C10H10Cl2N2 (C2/c): theory against experiment

Volume
- calculated, r²SCAN+rVV10: 10.06 Å³/atom
- experiment: 10.44 Å³/atom (173 K, diffraction)
- experiment: 10.36 Å³/atom (90 K, diffraction)